First-principles data

When GaAlB2P4 (Amm2) is calculated with MACE-MPA-0+D3(BJ) (machine-learned potential), the volume is 15.1 Å³/atom. When MoSSe (No. 62) is calculated with DFT-HSE06, the volume is 17.1 Å³/atom. When Li₂SiS₃ (No. 44) is calculated with DFT-PBEsol, the computed smallest direct gap is 1.536 eV. We ran MACE-MPA-0 (machine-learned potential) on BeZn₂SeTe₂ (No. 186) and found that its shear modulus (Hill average) is 24.59 GPa, its Young's modulus (Hill average) is 64.07 GPa, its elastic constant C11 is 87.97 GPa, its elastic constant C12 is 39.63 GPa, its elastic constant C13 is 29.31 GPa and its elastic constant C33 is 116.1 GPa. When alpha-magnesium chloride (No. 166) (+5.4% shear strain between [1-100] and [11-20]) is calculated with SevenNet-l3i5+D3(BJ) (machine-learned potential), the energy relative to the unstrained cell is 5.485 meV/atom and the shear stress is 1.481 GPa. When Ag₄Pd₄Ge (No. 139) is calculated with DFT-r2SCAN, the density of states within about 0.2 eV of the Fermi level is 0.383 states/eV per atom. When Hf₂Nb₅ (No. 166) is calculated with MACE-MPA-0 (machine-learned potential), the lowest optical phonon at the zone centre (negative if imaginary) is 53.22 cm⁻¹. We ran DFT-r2SCAN on potassium oxide (No. 62) and found that its lattice constant a is 6.817 Å, its lattice constant b is 4.291 Å, its lattice constant c is 8.109 Å, its density is 2.638 g/cm³ and its mean distance to the nearest neighbour is 2.663 Å. As measured, K2O (cubic, Fm-3m) has a density of 2.3 g/cm³. When Ba₂AuP (No. 225) is calculated with DFT-PBEsol, the electron effective mass is 0.13 m_e. We ran DFT-PBEsol on V₂Fe (No. 63) (on the lattice of Ti2Fe) and found that its magnetic moment is 0.14 μB/atom. When La4Ti4SiGeO18 (Cm) is calculated with DFT-r2SCAN (remark: doubtful), the electron effective mass is 2.34 m_e. When Ta₃Cr₂ (No. 139) is calculated with PET-OMat-S (machine-learned potential), the elastic constant C44 is 42.37 GPa, the Poisson's ratio (Hill average) is 0.372, the longitudinal speed of sound in a polycrystal is 4.558 km/s, the transverse speed of sound in a polycrystal is 2.060 km/s and the elastic Debye temperature is 277.1 K. We ran DFT-r2SCAN on Fe3Al (Fm-3m) (+2.4% biaxial strain in the (111) plane) (remark: without LO-TO splitting) and found that its highest zone-center phonon is 361 cm-1. We ran r2SCAN+D4+SOC on magnesium hexafluorosilicate (No. 148) and found that its volume is 11.0 Å³/atom. When Sc₃ZnAl₂ (No. 123) is calculated with DFT-r2SCAN, the formation energy is -0.48 eV/atom. We ran HSEsol on Sc₃AsS₂ (No. 71) and found that its bulk modulus is 108 GPa. When YGeNO₂ (No. 74) is calculated with DFT-HSE06, the computed smallest direct gap is 2.949 eV and the hole mass (harmonic mean over directions) is 0.732 m_e. When Ge2Si (I4/mcm) is calculated with DFT-PBEsol, the formation energy is 0.33 eV/atom. We ran DFT (LDA) on copper aluminum disulfide (No. 194) (+2.4% uniaxial strain along [11-20]) (remark: without LO-TO splitting) and found that its highest zone-center phonon is 501 cm-1. Experimentally, unstrained CuAlS2 (I-42d) has a highest zone-centre phonon of 446 cm⁻¹ (single crystal, 300 K, Raman scattering). When Sr₂CaInO (No. 123) is calculated with MACE-MPA-0 (machine-learned potential), the lowest optical phonon at the zone centre (negative if imaginary) is 74.29 cm⁻¹. When Sn₅S₂SeTe₂ (No. 12) is calculated with MACE-MPA-0 (machine-learned potential), the bulk modulus is 45 GPa. We ran PET-OMAD-S (machine-learned potential) on InGa2NAs2 (Imm2) (+2.25% shear strain between [100] and [001]) (remark: without LO-TO splitting) and found that its highest zone-center phonon is 436 cm-1. When CaYPd₄Ga₂ (No. 187) is calculated with DFT-PBEsol (remark: without LO-TO splitting), the highest zone-center phonon is 210 cm-1. When Sn₂AsI (No. 166) is calculated with r2SCAN+rVV10+SOC, the formation energy is -0.26 eV/atom.